compound & space group & system & method & remark & result & lab value \\
\hline
Ba3As2Sb & No. 189 & - & r2SCAN+D3(BJ) & - & mean atomic volume 38.2 Å³ per atom & - \\
LaIrCu & Imma & - & r2SCAN meta-GGA & - & mean atomic volume 18.3 Å³ per atom & - \\
CaCdO2 & No. 123 & - & GW (G0W0@r2SCAN) & - & calculated direct gap Eg,dir 2.685 eV & Cd0.5Ca0.5O (alloy, Fm-3m): optical gap = 2.83 eV \\
Ga3AlAs2Sb2 & No. 156 & -3% biaxial strain parallel to (11-20) & DFT (PBEsol) & - & mean atomic volume 24.6 Å³ per atom & - \\
CaPbSO6 & No. 149 & - & r2SCAN meta-GGA & - & mean atomic volume 12.4 Å³ per atom & - \\
TaRu5Si4 & No. 123 & -1.5% biaxial strain parallel to (110) & DFT (PBEsol) & without LO-TO splitting & ω_max(Γ) 475 cm⁻¹ & - \\
In2Al2P3As & No. 160 & under uniaxial strain of -1% in the [0001] direction & DFT (PBEsol) & - & lowest zone-centre optic mode frequency (negative when imaginary) 40.60 cm⁻¹ & - \\
HfSnPtSeS5 & No. 1 & - & BEEF-vdW & - & formation enthalpy -0.74 eV/atom & - \\
GaAl3N4 & C2/m & at 12 GPa & DD-RSH-CAM & - & calculated band gap 5.82 eV & GaAl3N4 (alloy, P63mc): band gap = 5.2 eV (film, doped, 295 K, photoluminescence) \\
Cs5AuO2S & P4/mmm & - & SevenNet-l3i5 (machine-learned potential) & - & C44 2.91 GPa; VRH Poisson's ratio 0.359; aggregate compressional wave velocity VP 2.511 km s⁻¹; transverse sound velocity vt of the polycrystalline aggregate 1.177 km s⁻¹; θD^el 116.7 K & - \\
TiSnS2Se2 & No. 164 & - & rVV10 & - & formation enthalpy -0.79 eV/atom & - \\
As2S2Se & No. 160 & - & r2SCAN+D3(BJ) & - & formation enthalpy -0.12 eV/atom & - \\
Y2Sc6O & No. 225 & - & HLE17 & - & electronic DOS in a window of about ±0.2 eV centered on the Fermi energy 1.560 states/eV per atom & - \\
LaLu2NO2 & P-3m1 & - & DFT (PBEsol) & - & mean atomic volume 13.9 Å³ per atom & - \\
GaGeTe & C2/m & - & rVV10 & - & unit cell dimension a 7.188 Å; unit-cell parameter b 4.161 Å; c 11.94 Å; volumetric mass density 5.124 g/cc; average nearest-neighbor distance 2.562 Å; avg. distance from Te to its 3 NNs 2.719 Å & GaGeTe (rhombohedral, R-3m): density = 5.46 g/cm³ (calculated from lattice parameters, X-ray) \\
Pt3CdAg & No. 10 & - & vdW-DF3-opt2 & - & formation enthalpy -0.12 eV/atom & - \\